{"formula": "YScAl2O6", "sg": "I-42m", "xc": "SevenNet-l3i5 (machine-learned potential)", "formation energy [eV per atom]": -3.2}
{"formula": "SbSeI", "sg": "Pnma", "case": "+1% uniaxial strain along [100], other dimensions held", "xc": "PBE+D3(BJ)", "calculated band gap [eV]": 1.3, "measured": "unstrained SbSeI (Pnma): optical gap = 1.63 eV (optical absorption)"}
{"formula": "Sr3Ti2CrO9", "sg": "Cmmm", "xc": "PBE+U", "largest spin moment on one atom [μB]": 2.340}
{"formula": "Mn₂PBr", "sg": "P3m1, #156", "xc": "PET-OMat-S (machine-learned potential)", "remark": "not the ground state; doubtful: it relaxed to a cell whose proportions differ from the given one's by over 8%", "formation energy [eV per atom]": -0.1}
{"formula": "AlTa₄C₃ MAX phase", "case": "(0001)-plane biaxial strain: -1.2%", "xc": "DFT (r2SCAN)", "density of states within about 0.4 eV of the Fermi level [states/eV per atom]": 0.296, "energy relative to the unstrained cell [meV/atom]": 6.128, "mean in-plane stress, positive in tension [GPa]": -6.335}
{"formula": "TiZrGe₂", "sg": "R-3m, #166", "case": "ε = +1.6% along [0001], all other strain components zero", "xc": "rev-vdW-DF2", "calculated band gap [eV]": 0.0}
{"formula": "bismuth(III) telluride (Bi₂Te₃)", "sg": "R-3m, #166", "xc": "r2SCAN+D4", "elastic constant C13 [GPa]": 16.92, "elastic constant C33 [GPa]": 29.20, "elastic constant C44 [GPa]": 17.65, "Poisson's ratio (Hill average)": 0.240, "measured": "C13 = 27 GPa (280 K, ultrasound), C33 = 47.68 GPa (single crystal, 300 K, sound velocity), C44 = 27.4 GPa (at room temperature, on a single crystal)"}
{"formula": "AlGa₂N₃", "sg": "P6₃mc, #186", "case": "applied [0001]–[11-20] shear of +3.38%", "xc": "DFT (PBEsol)", "calculated smallest direct gap [eV]": 2.420, "measured": "AlGa2N3 (alloy, P63mc): band gap = 4.09 eV (film, photoluminescence peak)"}
{"formula": "NbAlPb₂O₆", "sg": "Pmm2, #25", "xc": "SevenNet-l3i5 (machine-learned potential)", "remark": "without LO-TO splitting", "highest zone-center phonon frequency [cm⁻¹]": 678}
{"formula": "SnHfSr₂O₆", "sg": "I4/m, #87", "case": "(001)-plane biaxial strain: -1%", "xc": "SevenNet-0 (machine-learned potential)", "energy relative to the unstrained cell [meV/atom]": 2.227, "mean in-plane stress, positive in tension [GPa]": -2.607}
{"formula": "rock-salt germanium monosulfide", "xc": "rev-vdW-DF2", "lattice constant a [Å]": 5.411, "density [g/cm³]": 4.390, "mean distance to the nearest neighbour [Å]": 2.705, "shortest distance from Ge to another atom [Å]": 2.705, "measured": "GeS (amorphous): density = 3.31 g/cm³ (freshly precipitated powder)"}
{"formula": "InGa5N6", "sg": "Cm", "case": "+1% uniaxial strain along [001]", "xc": "DFT (r2SCAN)", "hole mass (harmonic mean over directions) [m_e]": 0.457, "energy relative to the unstrained cell [meV/atom]": 1.142, "uniaxial stress, positive in tension [GPa]": 3.183}
{"formula": "Al4TeSeS2", "sg": "P3m1", "case": "+1.5% biaxial strain in the (0001) plane", "xc": "PBE+D3(BJ)", "energy relative to the unstrained cell [meV/atom]": 3.669, "mean in-plane stress, positive in tension [GPa]": 1.614}
{"formula": "mullite-type Al₄Bi₂O₉", "case": "(001)-plane biaxial strain: +1%", "xc": "DFT (PBE)", "energy relative to the unstrained cell [meV/atom]": 1.683, "mean in-plane stress, positive in tension [GPa]": 2.178}
{"formula": "Zn₃HgCdTe₅", "sg": "Cm, #8", "case": "[001] axis strained uniaxially by +3%", "xc": "PBE+D4", "calculated band gap [eV]": 0.4}
{"formula": "ScYSi₂O₇", "sg": "C2, #5", "case": "(001)-plane biaxial strain: +0.5%", "xc": "DFT (PBE)", "energy relative to the unstrained cell [meV/atom]": 0.347, "mean in-plane stress, positive in tension [GPa]": 1.075}
{"formula": "ilmenite-type manganese metagermanate", "case": "(0001)-plane biaxial strain: +1.6%", "xc": "rigid-ion Morse (force field)", "volume [Å³ per atom]": 11, "measured": "unstrained MnGeO3 (Pbca): volume = 12.07 Å³/atom (diffraction)"}
{"formula": "AlSn₂", "sg": "I4/mmm, #139", "xc": "PET-OMat-S (machine-learned potential)", "remark": "without LO-TO splitting", "highest zone-center phonon frequency [cm⁻¹]": 188}
{"formula": "ZnMn₂CdTe₄", "sg": "Cm, #8", "case": "(001)-plane biaxial strain: +2%", "xc": "DFT (PBEsol)", "net magnetic moment [μB per atom]": 1.2}
{"formula": "GaS", "case": "sheet", "xc": "PET-OMat-S (machine-learned potential)", "formation energy [eV per atom]": -0.7}
{"formula": "PbSrGe2O6", "sg": "P4/mmm", "xc": "PBE+D3(BJ)", "formation energy [eV per atom]": -1.8}
{"formula": "GeSiC₂", "sg": "P3m1, #156", "xc": "DFT (PBEsol)", "bulk modulus [GPa]": 204}
{"formula": "HfTi2MoO8", "sg": "Cmmm", "xc": "DFT (r2SCAN)", "remark": "doubtful: it includes the strain energy of another functional's geometry", "formation energy [eV per atom]": -3.1}
{"formula": "NbTiCP", "sg": "R3m, #160", "xc": "DFT (PBEsol)", "density of states within about 0.2 eV of the Fermi level [states/eV per atom]": 0.368, "mean Fermi velocity [10⁵ m/s]": 3.387, "Drude plasma energy (mean over directions) [eV]": 3.396, "Drude plasma energy (in the basal plane) [eV]": 3.933, "Drude plasma energy (along c) [eV]": 1.914, "resistivity times mean free path, ρλ (mean over directions) [10⁻¹⁶ Ω m²]": 16.95}
{"formula": "NbHfBaKO₆", "sg": "F-43m, #216", "xc": "DFT (r2SCAN)", "mean electron effective mass [electron masses]": 0.53}
{"formula": "strontium manganite (SrMnO₃)", "sg": "P6₃/mmc, #194", "case": "AFM, alternating (0001) planes", "xc": "RPBE", "net magnetic moment [μB per atom]": 0.0}
{"formula": "Cd₂SrAs₂", "sg": "P-3m1, #164", "xc": "DFT (PBE)", "volume [Å³ per atom]": 27}
{"formula": "RuSTe", "sg": "Cm, #8", "xc": "SevenNet-l3i5 (machine-learned potential)", "remark": "without LO-TO splitting", "highest zone-center phonon frequency [cm⁻¹]": 346}
{"formula": "Al₄W₉Ti₃", "sg": "C2, #5", "xc": "revTPSS", "density of states within about 0.4 eV of the Fermi level [states/eV per atom]": 0.717}
{"formula": "BaCaFe4O7", "sg": "Cc", "xc": "PBE+U", "volume [Å³ per atom]": 15}
{"formula": "CrB-type YSi", "sg": "Cmcm", "case": "+2.4% biaxial strain in the (100) plane, other dimensions held", "xc": "DFT-LDA", "density of states within about 0.2 eV of the Fermi level [states/eV per atom]": 0.585, "mean Fermi velocity [10⁵ m/s]": 4.075}
{"formula": "MoWNb₂Se₈", "sg": "Imm2, #44", "case": "(010)-plane biaxial strain: +3%", "xc": "PBE+D3(BJ)", "longest distance from W to its first shell of neighbours [Å]": 2.568, "strain normal to the (010) plane [%]": -1.136}